Calculated properties

| Formula | Symmetry | System | experimental value | Method | Remark | Result |
|---|---|---|---|---|---|---|
| orthorhombic AuPF₄ | No. 65 | - | - | HSE06@PBE | - | calculated band gap 0.00 eV |
| rhombohedral Ba₃AsPO₈ | No. 160 | uniaxial [0001] strain of +3% | - | HSE06@PBE | - | calculated band gap 6.30 eV |
| skutterudite cobalt triarsenide | - | applied [001]–[110] shear of +4.5% | - | r2SCAN | - | energy relative to the unstrained cell 9.655 meV/atom; shear stress 3.980 GPa |
| rhombohedral lanthanum aluminum oxide | No. 167 | (112̄0) biaxial strain, ε = +3% | - | LDA | - | mean electron effective mass 0.56 m_e |
| NaSr2SiI | P4mm | - | - | PET-OMat-S (machine-learned potential) | without LO-TO splitting | highest zone-center phonon frequency 252 cm-1 |
| monoclinic AlGa₂YO₆ | No. 8 | - | - | PBEsol | - | mean distance from the Y site to its 6 nearest neighbours 2.214 Å |
| tetragonal AlTlNi₂ | No. 123 | - | - | MACE-MPA-0 (machine-learned potential) | - | volume 14.5 Å³/atom |
| monoclinic Li₂H₂SeO₅ | No. 4 | uniaxial [001] strain of -0.8% | unstrained Li2H2SeO5 (P21): volume = 11.30 Å³/atom (293 K, diffraction) | MACE-MPA-0 (machine-learned potential) | - | volume 12.0 Å³/atom |
| hexagonal InTi | No. 187 | - | - | r2SCAN | - | density of states within about 0.2 eV of the Fermi level 0.737 states/eV per atom; mean Fermi velocity 3.798 10⁵ m/s; spin polarisation near the Fermi level -15.44 %; largest spin moment on one atom 0.933 μB |
| trigonal Pb₂CGe | No. 156 | - | - | revPBE | doubtful | density of states within about 0.2 eV of the Fermi level 0.306 states/eV per atom |
| AgInAsI | R3m | -4.5% biaxial strain in the (11-20) plane | - | rev-vdW-DF2 | doubtful: the gap is so narrow that the bands may be crossed or inverted | calculated band gap 0.10 eV |
| wurtzite-derived magnesium germanium nitride | - | uniaxial [010] strain of +3% | MgGeN2 (Pna21): band gap = 4.28 eV (film, optical transmittance) | PBEsol | - | calculated band gap 2.63 eV |
| ScHf2TaO8 | I-4 | +3% biaxial strain in the (001) plane | - | PBE | - | mean electron effective mass 1.78 m_e |
| Ta2TiMoS8 | Pmm2 | - | - | rev-vdW-DF2 | - | volume 18.9 Å³/atom |
| monoclinic Fe₄SrKAs₄ | No. 12 | - | - | PBEsol | doubtful | lattice constant a 12.85 Å |
| hexagonal WTiPS | No. 187 | - | - | PET-OMat-S (machine-learned potential) | - | lowest optical phonon at the zone centre (negative if imaginary) 59.77 cm⁻¹ |
| cubic Al₅AgS₈ | No. 216 | - | Ag0.5Al2.5S4 (alloy, spinel, Fd-3m): density = 3.26 g/cm³ (X-ray density) | PBE | - | density 3.135 g/cm³; mean distance to the nearest neighbour 2.362 Å; lattice constant a 10.19 Å; mean distance from the S site to its 4 nearest neighbours 2.433 Å |
| monoclinic WSSe | No. 6 | -3.6% (001) biaxial strain, out-of-plane dimension fixed | WSSe (P3m1): optical gap = 1.84 eV (film, 1 layer, photoluminescence band centre) | PBE+D3(BJ) | - | calculated band gap 0.86 eV |
| hexagonal ReMoTe₄ | No. 187 | external pressure of 1 GPa | - | PBE | - | density of states within about 0.2 eV of the Fermi level 0.533 states/eV per atom; spin polarisation near the Fermi level 33.88 % |
| monoclinic V₂CoKO₇ | No. 13 | - | - | PBE+U | - | lattice constant a 8.466 Å; lattice constant b 4.764 Å; lattice constant c 6.861 Å; β of the conventional cell 101.3 ° |
| orthorhombic CoKO₂ | No. 67 | (110) biaxial strain, ε = +1% | unstrained CoKO2 (P4/nmm): volume = 14.36 Å³/atom (diffraction) | PBEsol | - | volume 14.1 Å³/atom |
| cubic CuAl | No. 221 | - | - | WC | - | density of states within about 0.2 eV of the Fermi level 0.340 states/eV per atom; mean Fermi velocity 9.536 10⁵ m/s |
| orthorhombic Sn₂AuNi₅ | No. 38 | uniaxial [010] strain of -1.5% | - | PBEsol | doubtful | longest distance from Ni to its first shell of neighbours 2.759 Å |
| rhombohedral In₂CS | No. 166 | - | - | PBEsol | - | density of states at the Fermi level 0.252 states/eV per atom; mean Fermi velocity 6.000 10⁵ m/s |